{"compound": "B19 VPt", "system": "+1.5% uniaxial strain along [001]", "method": "PET-OMAD-S (machine-learned potential)", "volume [Å³/atom]": 13.9, "experiment": "unstrained VPt (P4/mmm): volume = 14.08 Å³/atom (diffraction)"}
{"compound": "FrRb3TeSe", "space_group": "I212121", "method": "PET-MAD-S 1.6 (machine-learned potential)", "volume [Å³/atom]": 49.5}
{"compound": "Si5C3", "space_group": "I-42m", "system": "-1.5% uniaxial strain along [001]", "method": "DFT-PBEsol", "volume [Å³/atom]": 12.3}
{"compound": "FeRhAl2 intermetallic", "space_group": "P4/mmm", "method": "mBEEF", "volume [Å³/atom]": 12.2}